Tl4C3 (R-3m) was studied in DFT (PBEsol), where its formation energy equals 1.56 eV/atom. Within PBE+D3(BJ), TiW2MoS8 (P3m1) is found to have a lattice constant a of 3.183 Å, a lattice constant c of 23.99 Å, a density of 6.061 g/cm³, a mean distance to the nearest neighbour of 2.406 Å, a shortest distance from W to its first shell of neighbours of 2.412 Å and a longest distance from W to its first shell of neighbours of 2.413 Å. TlLi3Te3 (Pm-3m) was studied in MACE-MPA-0 (machine-learned potential), where its volume equals 31.9 Å³/atom. Within DFT (PBE), Ni4GeSi3 (R3) (-2.25% biaxial strain in the (10-10) plane) is found to have a computed band gap of 0.00 eV. FeB-type zirconium monosilicide was studied in DFT (PBEsol), where its volume equals 17.3 Å³/atom. As measured, ZrSi (Pnma) has a volume of 17.41 Å³/atom (diffraction). Within PBE+D3(BJ), TaHfVSe6 (P3m1) is found to have a formation energy of -0.90 eV/atom. Within DFT (PBE), SnMgAu2Y2 (P3m1) is found to have a density of states within about 0.2 eV of the Fermi level of 0.779 states/eV per atom. Within DFT (PBEsol), ordered InP0.5As0.5 (P3m1) is found to have a volume of 26.7 Å³/atom. MgSnAs2 (P3m1) was studied in PET-OMAD-S (machine-learned potential), where its formation energy equals -0.22 eV/atom. Within DFT (PBE), AlCoRuTa (P4mm) is found to have a computed band gap of 0.00 eV. Within PBE+D3, 6H-zinc(II) sulfide (P63mc (form 2) before relaxation) is found to have an energy relative to the P63mc (form 1) structure of -0.33 meV/atom. Within PET-MAD-S 1.6 (machine-learned potential), W3Nb2 (I4/mmm) is found to have a lowest optical phonon at the zone centre (negative if imaginary) of 93.72 cm⁻¹. Within DFT (r2SCAN), BiHfSrKO6 (F-43m) (ε_biax = +2.25% in the (001) plane, all other strains zero) (remark: doubtful) is found to have a hole mass (harmonic mean over directions) of 1.411 m_e. Within PBE+U, WFeLiO4 (P4_322) is found to have a lattice constant a of 6.211 Å and a lattice constant c of 8.613 Å. Within DFT (PBE), In4SrBaP4 (P-3m1) (same cell size and shape as BaSrIn4As4) is found to have a mean distance to the nearest neighbour of 2.849 Å and a mean distance from the P site to its 3 nearest neighbours of 2.747 Å. Within PET-OMat-S (machine-learned potential), Ni2PtPd2Fe5 (P4mm) is found to have a formation energy of -0.08 eV/atom. Within GW (G₀W₀@PBE), ordered Ga0.5Al0.5N (P4/mmm) is found to have a computed band gap of 1.92 eV. Within DFT (PBE), WSi (Cmmm) is found to have a volume of 14.6 Å³/atom. Within r²SCAN+D3(BJ), SnSi2 (I4/mmm) is found to have a formation energy of 0.53 eV/atom. NaGeI3 (P2_1/m) was studied in DFT (PBE) (remark: doubtful), where its hole mass (harmonic mean over directions) equals 1.382 m_e. Within PET-OMat-S (machine-learned potential), ordered In0.125Al0.875N (P4/mmm) is found to have a formation energy of -0.99 eV/atom. Within DFT (PBE), wurtzite InSb (P63mc) (+2.4% biaxial strain in the (11-20) plane) is found to have a lattice constant c of 7.854 Å, a density of 5.269 g/cm³, a mean distance to the nearest neighbour of 2.879 Å, a shortest distance from Sb to its first shell of neighbours of 2.879 Å, a longest distance from Sb to its first shell of neighbours of 2.918 Å and a strain normal to the (11-20) plane of -1.485 %. Measurements on InSb (P63mc) find a = 4.571, c = 7.522 Å (nanostructure, X-ray diffraction). Measurements on unstrained InSb (F-43m) find a density of 5.775 g/cm³ (298 K). Within DFT (PBEsol), wurtzite GaAs (P63mc) is found to have a volume of 22.7 Å³/atom. In experiments on GaAs (F-43m), the volume is 22.59 Å³/atom (diffraction). MnCr3Si4 (R3) (biaxially strained by +1.6% in the (0001) plane) was studied in LAK, where its density of states within about 0.2 eV of the Fermi level equals 0.507 states/eV per atom, its spin polarisation near the Fermi level equals 14.50 % and its largest spin moment on one atom equals 2.121 μB.